optB88-vdW gives potassium lithium tantalum oxide (KLiTa2O6) (R3, #146) (remark: doubtful) a hole effective mass (harmonic mean over directions) of 2.159 m₀.
PBE+D3 gives silica (SiO2) (P6322, #182) (-1.5% biaxial strain in the (11-20) plane) (remark: doubtful: the cell may not be fully relaxed) a m_e* of 0.56 m₀. Experiment gives SiO2 (amorphous) an electron mass of 0.5 m_e (film, tunnelling effective mass, thermally grown thin oxide, Fowler-Nordheim tunnelling).
MACE-MPA-0 (machine-learned potential) predicts that cadmium mercury beryllium telluride (CdHgBeTe3) (P3m1, #156) (-0.75% uniaxial strain along [1-100]) has a total energy per atom referenced to zero strain of 0.215 meV/atom and a uniaxial stress (+ tensile, − compressive) of -0.286 GPa.
PBEsol predicts that Ge2NPO (Cc, #9) (+3.6% biaxial strain in the (001) plane) has a first-shell P bond distance (max.) of 2.324 Å and a (001) out-of-plane strain of -0.670 %.
PET-OMat-S (machine-learned potential) gives ordered Ta0.5Nb0.5C (P-6m2, #187) (-1.6% biaxial strain in the (0001) plane) (remark: without LO-TO splitting) a maximum zone-center phonon frequency (no LO-TO splitting) of 663 cm^-1.
HSE06@PBE predicts that Cd3F2Br4 (I4/mmm, #139) (+2.4% biaxial strain in the (001) plane, other dimensions held) has a computed direct gap E_g,dir of 2.812 eV.
rigid-ion Morse (force field) predicts that SnGeSi2O8 (P3m1) (remark: without LO-TO splitting) has a maximum zone-center phonon frequency (no LO-TO splitting) of 1095 cm^-1.
PBEsol predicts that Fe7Co (Im-3m) (+2.4% biaxial strain in the (001) plane) has a magnetization M of 2.26 μB/atom.
GW (G₀W₀@PBEsol) gives LiSbS2 (R-3m) a computed direct gap E_g,dir of 1.444 eV.
r2SCAN gives cubic SRO (at 12 GPa) (remark: not the ground state) a cell volume per atom of 11.6 A^3/atom. In experiments on SrRuO3 (Pnma) at ambient pressure, the volume is 12.08 Å³/atom (diffraction).
MS2 predicts that gold aluminum gallium selenide (Au3Al2GaSe6) (Cm, #8) (remark: doubtful: it includes the strain energy of another functional's geometry) has a formation energy from the elements of -0.28 eV atom⁻¹.
PBE predicts that tantalum aluminum carbide (Ta3AlC2) (P63/mmc, #194) (+2.4% biaxial strain in the (0001) plane) has a density of electronic states g(E) within roughly 0.4 eV on either side of the Fermi level of 0.264 states/eV per atom.